DFT results

PBE predicts that monoclinic Sc2YInO6 (Cm, monoclinic) (remark: doubtful: it includes the strain energy of another functional's geometry) has a formation energy from the elements of -2.96 eV/atom.
r2SCAN gives tetragonal ordered Ge0.3Si0.7 (I-4m2, tetragonal) a formation energy from the elements of 0.01 eV/atom.
SevenNet-l3i5+D3(BJ) (machine-learned potential) predicts that CaIrO3-type MgGeO3 has a formation energy from the elements of -2.11 eV/atom. As measured, MgGeO3 (phase not stated) has a formation enthalpy of -1208.3 kJ/mol (298 K).
PBEsol predicts that a 2D sheet of Mo3SSe2Te3 (remark: doubtful: it includes the strain energy of another functional's geometry) has a formation energy from the elements of -0.33 eV/atom.
PBEsol predicts that orthorhombic Ga2AlP2Sb (Imm2, orthorhombic) has a formation energy from the elements of -0.28 eV/atom.
r2SCAN predicts that cubic PtAu4 (Im-3m, cubic) has a formation energy from the elements of 0.37 eV/atom.
LDA predicts that γ-CuTi-type ZrAg has a formation energy from the elements of -0.18 eV/atom.
LDA predicts that monoclinic Ge2Bi2Te5 (Cm, monoclinic) (remark: doubtful: it includes the strain energy of another functional's geometry) has a formation energy from the elements of -0.06 eV/atom. In the lab, Ge2Bi2Te5 (P-3m1) shows a formation enthalpy of -210 kJ/mol (powder, 298 K, EMF of concentration cells).
PBE+rVV10L gives tetragonal LiCa2BiO4 (P4/mmm, tetragonal) (remark: doubtful: it includes the strain energy of another functional's geometry) a formation energy from the elements of -1.80 eV/atom.
PBEsol gives rhombohedral BAlP2 (R3m, rhombohedral) a formation energy from the elements of -0.20 eV/atom.
PET-OMAD-S (machine-learned potential) gives tetragonal WAs2 (I4/mmm, tetragonal) a formation energy from the elements of 0.17 eV/atom.
PBE predicts that rhombohedral ZnSnSbBi (R3m, rhombohedral) has a formation energy from the elements of 0.11 eV/atom.
PBE gives GeGa2Te4 (I-4m2) (remark: doubtful: it includes the strain energy of another functional's geometry) a formation energy from the elements of -0.12 eV/atom.
PBE gives tetragonal GeP2Te4 (I-4m2, tetragonal) (remark: doubtful: it includes the strain energy of another functional's geometry) a formation energy from the elements of 0.23 eV/atom.
LAK predicts that tetragonal Pb2SnNbO6 (P4/mmm, tetragonal) (remark: doubtful: it includes the strain energy of another functional's geometry) has a formation energy from the elements of -1.91 eV/atom.
r2SCAN gives InGa5Al2As8 (Cm) (remark: doubtful: it includes the strain energy of another functional's geometry) a formation energy from the elements of -0.47 eV/atom.
SevenNet-l3i5 (machine-learned potential) predicts that Pb2ZrTiO6 (P4mm) has a formation energy from the elements of -2.36 eV/atom.
revTPSS gives monoclinic ordered W0.5Mo0.5Pt (Pm, monoclinic) (remark: doubtful: it includes the strain energy of another functional's geometry) a formation energy from the elements of -0.18 eV/atom.
PBE+U gives monoclinic Cs6TiVO7 (Pc, monoclinic) a formation energy from the elements of -2.29 eV/atom.
rev-vdW-DF2 gives orthorhombic Ti2NbN3 (Pmmm, orthorhombic) a formation energy from the elements of -1.75 eV/atom.
PBEsol gives trigonal Al3P2As (P3m1, trigonal) (remark: doubtful: it includes the strain energy of another functional's geometry) a formation energy from the elements of -0.52 eV/atom.
PBEsol predicts that Hf2ZrGeO8 (Pmm2) has a formation energy from the elements of -2.94 eV/atom.
SevenNet-l3i5 (machine-learned potential) gives rhombohedral Mg2HgZn2Te5 (R3m, rhombohedral) (R3m order with 12% unlike pairs) a formation energy from the elements of -0.56 eV/atom.
PBE+D3(BJ) gives monoclinic ordered HfSe1.25Te0.75 (Cm, monoclinic) (Cm order with 54% unlike pairs) a formation energy from the elements of -1.13 eV/atom.